Computed values

We ran DFT (r2SCAN) on Ba₃Sc₂O₅Te in P4/mmm, #123 and found that its energy of formation is -3.21 eV/atom. When the (102̄) Cs₂Ba₂O₃ surface in P2₁/c, #14 is calculated with DFT (r2SCAN), the surface energy is 0.27 J/m2. When Li2SnSiS4 in I-42m is calculated with r2SCAN+rVV10, the density is 3.06 g/cm³, the energy above competing phases is 25 meV/atom and the cohesive energy is 3.99 eV/atom. When BeIn₂S₄ in I4̄2m, #121 is calculated with hybrid DFT (HSE06) (remark: with a line 86% as strong at 209 cm⁻¹), the strongest Raman line above 50 cm⁻¹ in HSE06 is 338 cm⁻¹. When Mg2FeH6 in Fm-3m is calculated with hybrid DFT (HSE06), the calculated band gap is 4.25 eV. When YCrO₄ in I4₁/a, #88 is calculated with r2SCAN+U, the shear modulus is 62 GPa and the Young's modulus is 164 GPa. When Ca₃Mo₂O₇ in Cmc2₁, #36 is calculated with hybrid DFT (HSE06), the calculated band gap is 1.55 eV. When BaMg₂Sb₂ in P3̄m1, #164 is calculated with DFT (r2SCAN), the bulk modulus is 40 GPa. We ran DFT (r2SCAN) on the (201) CaCd₃O₄ surface in Cmmm, #65 and found that its surface energy is 0.76 J/m2. When MgS2O7 in P-1 is calculated with DFT (r2SCAN), the shear modulus is 21 GPa and the Young's modulus is 54 GPa. We ran r2SCAN+U on CrVO₃ in R3c, #161 (remark: the magnetic order is undecided) and found that its largest atomic moment is 2.39 μB, its magnetisation is 0.00 T and its lead of parallel spins over the best other order is -29 meV per magnetic atom. We ran DFT (r2SCAN) on the (110) Sr₂TiRuO₆ surface in P4/mmm, #123 and found that its work function is 4.58 eV. When CdInPS in R3m, #160 is calculated with DFT (r2SCAN), the density is 4.71 g/cm³, the energy above competing phases is 12 meV/atom and the cohesive energy is 3.03 eV/atom. When InSbSe in Pnma, #62 is calculated with r2SCAN+rVV10, the net moment is 0.00 μB/atom. We ran DFT (r2SCAN) on BaPtI₆ in R3̄, #148 and found that its net moment is 0.00 μB/atom. We ran DFT (r2SCAN) on LiCaPaF₈ in I4̄, #82 and found that its net moment is 0.00 μB/atom. In experiments on Al4SiC4 (P63mc), the volume is 11.20 Å³/atom (298 K, diffraction). When Al₄SiC₄ in Pnma, #62 (compare: mixture) is calculated with DFT (PBEsol), the volume in PBEsol is 11.19 Å³ per atom and the formation energy in PBEsol is -0.103 eV per atom. When PrInO₃ in Pnma, #62 is calculated with r2SCAN+rVV10, the energy of formation is -2.80 eV/atom. We ran DFT (r2SCAN) on beta-Li₃TaO₄ and found that its bulk modulus is 102 GPa. We ran AFQMC on cohesion (with the RPA's size correction) on BaZn₂O₃ in Immm, #71 and found that its cohesive energy by AFQMC is 4.24 eV per atom and its share of the cohesive energy that comes from correlation is 41.5 %. When Na₆Be₈O₁₁ in P1̄, #2 is calculated with derived from diffusion Monte Carlo on cohesion (with LDA's fixed nodes) and from the RPA on formation and cohesion (on r2SCAN's orbitals), the shortfall of the RPA's cohesive energy is 0.19 eV per atom. When σ-Ni₂P₂O₇ is calculated with a test of r2SCAN+U's magnetic order (no splitting calculated) (remark: not an altermagnet), the mean altermagnetic splitting in HSE06 is 0.000 eV. When MgCd₂S₃ in Cmc2₁, #36 is calculated with hybrid DFT (HSE06), the calculated band gap is 2.98 eV. When orthorhombic YInO₃ is calculated with DFT (r2SCAN), the net moment is 0.00 μB/atom.